- Sb [Pm3̄m, no. 221], at a pressure of 0.5 GPa: GGA-PBE unit-cell parameter a 3.098 Å, ρ 6.800 g/cm3, nearest-neighbor distance averaged over all atoms 3.098 Å, shortest center-to-vertex distance in the Sb coordination polyhedron 3.098 Å, longest Sb–X distance (X = first-shell neighbor) 3.098 Å, volume change -0.864 %; vs experiment: Sb (Pm-3m) at ambient pressure: a = 3.16 Å (diffraction); Sb (R-3m) at ambient pressure: density = 6.69 g/cm³ (300 K)
- InBP2 [R3m], -1% biaxial strain in the (0001) plane: GGA-PBE unit-cell parameter a 3.646 Å, c 18.99 Å, ρ 4.274 g/cm3, nearest-neighbor distance averaged over all atoms 2.130 Å, shortest center-to-vertex distance in the In coordination polyhedron 2.445 Å, longest In–X distance (X = first-shell neighbor) 2.540 Å
- Zr3TiO8 [Pm-3m]: GGA-PBEsol unit-cell parameter a 4.993 Å, ρ 5.997 g/cm3, nearest-neighbor distance averaged over all atoms 2.138 Å
- SiCO₄ [C222₁, no. 20]: GGA-PBE unit-cell parameter a 6.339 Å, cell parameter along the b axis 6.341 Å, c 6.310 Å, ρ 2.726 g/cm3, nearest-neighbor distance averaged over all atoms 1.434 Å, shortest center-to-vertex distance in the C coordination polyhedron 1.389 Å
- Ta3Nb2C5 [C2/m], -1.2% biaxial strain in the (010) plane: GGA-PBEsol unit-cell parameter a 10.30 Å, cell parameter along the b axis 3.167 Å, c 7.604 Å, ρ 12.14 g/cm3, nearest-neighbor distance averaged over all atoms 2.191 Å, shortest center-to-vertex distance in the Ta coordination polyhedron 2.184 Å
- ZrVF₆ [Fm3̄m, no. 225]: r²SCAN unit-cell parameter a 8.147 Å, ρ 3.147 g/cm3, nearest-neighbor distance averaged over all atoms 2.023 Å; vs experiment: a = 8.121 Å (diffraction)
- WSeTe [P3̄m1, no. 164], (0001) biaxial strain, ε = -1%: r2SCAN+D3(BJ) unit-cell parameter a 3.380 Å, c 13.68 Å, ρ 9.576 g/cm3, nearest-neighbor distance averaged over all atoms 2.594 Å, shortest center-to-vertex distance in the Te coordination polyhedron 2.704 Å, longest Te–X distance (X = first-shell neighbor) 2.704 Å
- InGaAl2O6 [R3]: GGA-PBE unit-cell parameter a 5.069 Å, c 13.49 Å, ρ 5.549 g/cm3, nearest-neighbor distance averaged over all atoms 1.926 Å, shortest center-to-vertex distance in the O coordination polyhedron 1.888 Å, longest O–X distance (X = first-shell neighbor) 2.095 Å
- Cs₂SnBrI₅ [I4mm, no. 107]: GGA-PBEsol unit-cell parameter a 8.123 Å, c 11.44 Å, ρ 4.837 g/cm3, nearest-neighbor distance averaged over all atoms 3.078 Å
- Y3TiO6 [P-62m], +0.75% biaxial strain in the (0001) plane: r²SCAN unit-cell parameter a 6.880 Å, c 4.213 Å, ρ 3.947 g/cm3, nearest-neighbor distance averaged over all atoms 2.066 Å, shortest center-to-vertex distance in the Ti coordination polyhedron 1.896 Å, longest Ti–X distance (X = first-shell neighbor) 2.106 Å
- In₂GeSiO₇ [Cm, no. 8], (001) biaxial strain, ε = +1.2%: GGA-PBE unit-cell parameter a 6.802 Å, cell parameter along the b axis 8.970 Å, c 4.840 Å, ρ 5.110 g/cm3, nearest-neighbor distance averaged over all atoms 1.777 Å, shortest center-to-vertex distance in the Ge coordination polyhedron 1.751 Å
- YTe [P6̄m2, no. 187], (0001) biaxial strain, ε = +2.25%: GGA-PBE unit-cell parameter a 4.194 Å, c 3.983 Å, ρ 5.925 g/cm3, nearest-neighbor distance averaged over all atoms 3.135 Å, shortest center-to-vertex distance in the Y coordination polyhedron 3.135 Å, longest Y–X distance (X = first-shell neighbor) 3.135 Å
- spinel ZnIn₂O₄: GGA-PBEsol unit-cell parameter a 8.922 Å, ρ 6.715 g/cm3, nearest-neighbor distance averaged over all atoms 2.065 Å
- MoMn₃Cu₂C [Fd3̄m, no. 227]: GGA-PBE unit-cell parameter a 11.00 Å
- MgHg₂Te₃ [I4̄m2, no. 119], -0.8% strain applied along the [110] axis: GGA-PBEsol unit-cell parameter a 4.598 Å, c 19.38 Å, ρ 6.553 g/cm3, nearest-neighbor distance averaged over all atoms 2.802 Å, shortest center-to-vertex distance in the Mg coordination polyhedron 2.787 Å, longest Mg–X distance (X = first-shell neighbor) 2.787 Å
- Sr₂ZrSnO₆ [P4/mmm, no. 123], at a pressure of 6 GPa: GGA-PBE unit-cell parameter a 4.103 Å, c 8.143 Å, ρ 5.827 g/cm3, nearest-neighbor distance averaged over all atoms 2.204 Å, shortest center-to-vertex distance in the Sn coordination polyhedron 2.015 Å, longest Sn–X distance (X = first-shell neighbor) 2.052 Å